Computed values

- Co1 Ga8 Y2 (space group P4/mmm, tetragonal), -2% strain applied along the [001] axis: r²SCAN calculated band gap Eg 0.00 eV
- Bi1 Cu1 O2 (space group P3m1, trigonal), at p = 4 GPa: PBE0 calculated band gap Eg 2.75 eV
- ordered Hf0.5Zr0.5O2 (space group P21, monoclinic), (100) plane strained biaxially by +1.6%, remaining dimensions unchanged: HSE06@PBE calculated band gap Eg 5.65 eV
- Mo1 N2 Ta1 (space group P-3m1, trigonal), +1.6% biaxial strain parallel to (10-10): GGA-PBE calculated band gap Eg 0.00 eV
- C2 Mo1 Si1 (space group R3m, rhombohedral): GGA-PBEsol calculated band gap Eg 0.00 eV
- ordered WSe0.5Te1.5, two-dimensional (2D) nanosheet, uniaxial strain of +0.75% in the sheet plane, transverse to the shortest primitive vector: GGA-PBE calculated band gap Eg 1.13 eV
- 2H-tungsten(IV) telluride (space group P63/mmc, hexagonal), +0.75% strain applied along the [1-100] axis: GW (G0W0 from LDA) calculated band gap Eg 1.10 eV [experiment: WTe2 (1T', 6-layer polytype): band gap 0.06 eV (quantum spin Hall monolayer on bilayer graphene/6H-SiC, scanning tunneling spectroscopy)]
- lead zirconate titanate 50/50 (Pb2ZrTiO6) (space group Imm2, orthorhombic): GGA-PBE calculated band gap Eg 2.40 eV
- ordered AlAs0.5Sb0.5 (space group F-43m, cubic), -0.5% biaxial strain parallel to (001): GGA-PBE calculated band gap Eg 0.50 eV
- Cd7 S5 Se2 (space group R3m, rhombohedral), -1% strain applied along the [1-100] axis: GGA-PBEsol calculated band gap Eg 0.50 eV
- ordered InSb0.75P0.25 (space group P-43m, cubic): AM05 calculated band gap Eg 0.00 eV
- NaBiO2 (space group P4mm): GGA-PBEsol calculated band gap Eg 1.15 eV
- ordered Sn0.75Si0.25O2 (space group Pmmm, orthorhombic), (010) plane strained biaxially by +2%, remaining dimensions unchanged: HSEsol calculated band gap Eg 1.99 eV
- dicesium tin hexaiodide (Cs2SnI6) (space group Fm-3m, cubic), -1% biaxial strain parallel to (110): HSE06@PBE calculated band gap Eg 0.91 eV
- Cu2 Mg1 S2 (space group P-4m2, tetragonal): r²SCAN calculated band gap Eg 0.54 eV
- K1 Mo1 S2 (space group P-1, triclinic), -2% strain applied along the [100] axis: SCAN calculated band gap Eg 1.09 eV
- Ti3W4 (space group Fmmm), +1.6% uniaxial strain along [001]: GGA-PBEsol calculated band gap Eg 0.00 eV
- Co1 Fe2 Ni1 (space group P4/mmm, tetragonal), -0.5% biaxial strain parallel to (100): TPSS calculated band gap Eg 0.00 eV
- palladium ditelluride (PdTe2) (space group P-3m1, trigonal), -2% biaxial strain parallel to (0001): r²SCAN calculated band gap Eg 0.00 eV [experiment: unstrained PdTe2 (P-3m1): band gap 0 eV (a metal, no gap)]
- O6 Si2 Zr1 (space group C222, orthorhombic), [001]–[100] shear strain: +4.5%: GGA-PBE calculated band gap Eg 5.01 eV
- Ag1 Bi1 O2 (space group C2/m, monoclinic): HSE06@PBE calculated band gap Eg 2.23 eV
- chromium diselenide (CrSe2) (space group P63/mmc, hexagonal), (0001) plane strained biaxially by +2%, remaining dimensions unchanged: r²SCAN+rVV10 calculated band gap Eg 0.34 eV [experiment: CrSe2 (1H (trigonal prismatic) monolayer, P63/mmc): band gap 0.75 eV (monolayer, film, nanostructure, scanning tunneling spectroscopy)]
- triiron tetraoxide (Fe3O4) (space group F-43m, cubic): GGA-PBE calculated band gap Eg 0.00 eV
- Cd1 Mg1 O4 Zn2 (space group P1, triclinic): HSE06@PBE calculated band gap Eg 2.33 eV
- TaNbN2 (space group P321), +1.5% uniaxial strain along [1-100], other dimensions held: GGA-PBEsol calculated band gap Eg 0.00 eV
- ditantalum pentoxide (Ta2O5) (space group Pmmn, orthorhombic), +0.75% biaxial strain parallel to (001): r²SCAN calculated band gap Eg 2.63 eV [experiment: unstrained Ta2O5 (Amm2): band gap 4.0 eV (powder, diffuse reflectance)]
- magnesium titanium trioxide (MgTiO3) (space group I4/mcm, tetragonal): GLLB-SC calculated band gap Eg 4.21 eV [experiment: MgTiO3 (R-3): band gap 3.7 eV (298 K)]
- Hf2 O8 Sc1 Ta1 (space group I-4, tetragonal), (001) plane strained biaxially by +3%, remaining dimensions unchanged: HSE calculated band gap Eg 5.16 eV
- Ni4 Y1 Zr1 (space group F-43m, cubic), at p = 15 GPa: GGA-PBEsol calculated band gap Eg 0.00 eV
- wurtzite indium monophosphide, +3.6% strain applied along the [0001] axis: PBE0@PBE calculated band gap Eg 1.70 eV [experiment: InP (P63mc): band gap 1.42 eV (nanostructure, 300 K, photoluminescence)]
- In1 Li3 (space group Fm-3m, cubic), lattice fixed to that of Li3Hg: revPBE calculated band gap Eg 0.00 eV
- Cd2 Mg1 Te4 Zn1 (space group Pm, monoclinic), at p = 3 GPa: GGA-PBEsol calculated band gap Eg 1.14 eV